| Compound | Symmetry | Functional | Remark | ΔHf [eV per atom] | experiment |
|---|---|---|---|---|---|
| Sn2TaSc | Pmn2_1 | PET-OMat-S (machine-learned potential) | - | -0.07 | - |
| AlCuNi2 | P3m1 | revPBE | doubtful: it includes the strain energy of another functional's geometry | -0.33 | AlCuNi2 (alloy, Pm-3m): formation enthalpy = -155.6 kJ/mol (high-temperature direct reaction calorimetry) |